Q: What does r²SCAN give for ZrTi2Ni4As4 (space group #6)?
A: The mean atomic volume is 15.0 Å³/atom.

Task: estimate the r2SCAN+rVV10 result for NaTl2PaS4 (space group #10).
Answer: mean atomic volume 25.9 Å³/atom

Q: What does r²SCAN give for Ca3Cu2Zn3 (space group #63)?
A: The mean atomic volume is 21.0 Å³/atom.

Q: What does r²SCAN give for Y2BC2 (space group #139)?
A: The mean atomic volume is 14.5 Å³/atom.

Q: What does r2SCAN+rVV10 give for Rb3Mg2SnBr9 (space group P-3m1)?
A: The mean atomic volume is 32.4 Å³/atom.

Measurements on Ba2Pd5Ge4 (Cmce) find a volume of 20.69 Å³/atom (173 K, diffraction).
Q: What does r²SCAN give for Ba2Pd5Ge4 (space group Cmce)?
A: The mean atomic volume is 21.1 Å³/atom.

Task: estimate the r²SCAN result for TiNb10 (space group C2/m).
Answer: mean atomic volume 17.9 Å³/atom

Task: estimate the r²SCAN result for Tb2Mn12P7 (space group #174).
Answer: mean atomic volume 14.2 Å³/atom

Task: estimate the r²SCAN result for Li4Pt2AlGe (space group #115).
Answer: mean atomic volume 13.5 Å³/atom

Task: estimate the r²SCAN result for Na4NpTa3N8 (space group #166).
Answer: mean atomic volume 12.5 Å³/atom

Task: estimate the r2SCAN+rVV10 result for NaCl-type barium monoxide.
Answer: mean atomic volume 21.0 Å³/atom

Q: What does r²SCAN give for MgAuAl3 (space group #107)?
A: The mean atomic volume is 18.7 Å³/atom.